Simulation summary

Compound  Space group  Case  Theory  Remark  Result  experimental value
stannite SnCdCu2S4  -  on the lattice of Cu2ZnSnS4  LDA  -  theoretical smallest direct gap 0.224 eV  unstrained SnCdCu2S4 (stannite, I-42m): band gap = 1.24 eV (300 K, direct, average or recommended value)
trigonal AgK2Br3  P-3m1  on the lattice of K2AgCl3  PBE0  -  theoretical band gap 4.41 eV  -
rhombohedral ordered AlAs0.75Sb0.25  R3m  -  PBE  doubtful: it includes the strain energy of another functional's geometry  formation energy -0.39 eV per atom  -
hexagonal InN  -  +1% biaxial strain in the (10-10) plane  GFN1-xTB (tight binding)  -  volume 17.6 Å³ per atom  unstrained InN (P63mc): volume = 15.39 Å³/atom (diffraction)
tetragonal Ti8Li3O16  P-4m2  -  GFN1-xTB (tight binding)  -  density of states within about 0.4 eV of the Fermi level 0.438 states/eV per atom  -
monoclinic NbTi2N3  C2/m  -1% biaxial strain in the (001) plane  MACE-MPA-0 (machine-learned potential)  -  volume 9.9 Å³ per atom  -
monoclinic ordered Mg0.25Cd0.75S  Pm  -  PET-OMat-S (machine-learned potential)  -  volume 25.4 Å³ per atom  -
Hf4AlN3  P63/mmc  -  PET-OMat-S (machine-learned potential)  -  shear modulus (Hill average) 117.2 GPa; Young's modulus (Hill average) 291.4 GPa; elastic constant C11 344.5 GPa; elastic constant C12 110.9 GPa; elastic constant C13 119.0 GPa; elastic constant C33 312.1 GPa  -